Simulation summary

A (100) slab of anhydrite II (anhydrous calcium sulfate) (3.5 Å thick layer) was studied in SevenNet-0 (machine-learned potential), where its surface energy γ equals 0.34 J/m².

The (110) surface of zinc-blende GaAs (space group F-43m) (6.1 Å film) was studied in r2SCAN meta-GGA, where its E_vac − E_CBM equals 4.74 eV. As measured, the (110) surface of GaAs (F-43m) has an electron affinity of 4.07 eV (single crystal, (110) face, photoelectric threshold minus gap).

triclinic tantalum niobium tungsten sulfide TaNbW2S8 (space group P1) was studied in PBE+D3(BJ), where its formation energy per atom equals -1.07 eV per atom.

orthorhombic PtPdGeSi (space group Pmn21) was studied in DFT (PBE), where its length of lattice vector a equals 3.597 Å, its length of lattice vector b equals 5.801 Å, its unit-cell parameter c equals 6.137 Å, its mass per unit volume equals 10.43 g/cm^3, its nearest-neighbor distance averaged over all atoms equals 2.472 Å and its minimum interatomic distance equals 2.437 Å.

Within PET-OMat-S (machine-learned potential), Hf3WAl2C2 (space group P3m1) is found to have an elastic stiffness constant C44 of 115.1 GPa and a polycrystalline Poisson's ratio ν (Hill average) of 0.219.

cubic ordered CdSe0.25S0.75 (space group P-43m) was studied in Stillinger-Weber (force field), where its Γ-point frequency of the computational cell's topmost phonon branch equals 372.9 cm⁻¹ and its mixing energy relative to CdS and CdSe in the F-43m structure equals 4.061 meV per atom.

Within HSE06@PBE, a (100) slab of orthorhombic ordered Ge0.5Sn0.5O2 (space group Cmmm) (13.1 Å thick layer) is found to have an ionization potential (IP) of 9.33 eV.

Within DFT (PBEsol), HfZrSi2O8 (space group I-4m2) is found to have a volume per atom of 10.8 Å3/atom.

Within DFT (PBE), orthorhombic ordered Hf0.25Ti0.75 (space group Imm2) is found to have a mean density of states in a window of roughly ±0.4 eV centred on EF of 1.177 states/eV per atom.

Within r2SCAN meta-GGA, hexagonal sodium tin phosphide NaSnP (space group P63mc) is found to have a length of lattice vector a of 3.904 Å, a unit-cell parameter c of 11.62 Å, a mass per unit volume of 3.737 g/cm^3, a nearest-neighbor distance averaged over all atoms of 2.722 Å and a minimum interatomic distance of 2.607 Å. In the lab, NaSnP (P63mc) shows a = 3.882, c = 11.68 Å (298 K, powder XRD).

A (010) slab of orthorhombic WSiGe (space group Pmmn) (12.1 Å thick layer) was studied in DFT-LDA, where its mean density of states in a window of roughly ±0.2 eV centred on EF equals 0.662 states/eV per atom.

CdCuS2 (space group P3m1) was studied in MACE-MPA-0 (machine-learned potential), where its volume per atom equals 21.7 Å3/atom.

Within r2SCAN meta-GGA, a neutral vacant silicon site (VSi) (site 3 of 3) in trigonal Pb3GeSi3C5 (space group P3m1) (36-atom host supercell) (remark: doubtful) is found to have a net μ_spin per cell of 0.500 μB and a largest single-site spin moment (m_max) of 0.034 μB.

orthorhombic zirconium titanium nitride ZrTi2N3 (space group Immm) was studied in r2SCAN meta-GGA, where its mean density of states in a window of roughly ±0.2 eV centred on EF equals 0.401 states/eV per atom.

An isolated sheet of hexagonal boron nitride (space group P-6m2) (2 ML) was studied in rev-vdW-DF2 (remark: doubtful), where its average electron effective mass equals 0.95 m_e.

Sc2GaN3 (space group P-3m1) was studied in rev-vdW-DF2, where its computed bandgap equals 0.77 eV.